{"formula": "hexagonal diamond Si", "sg": "P63/mmc", "case": "+2% biaxial strain in the (0001) plane", "xc": "SCAN", "V/N [Å^3/atom]": 20.7, "measured": "unstrained Si (Fd-3m): volume 20.02 Å³/atom (diffraction)"}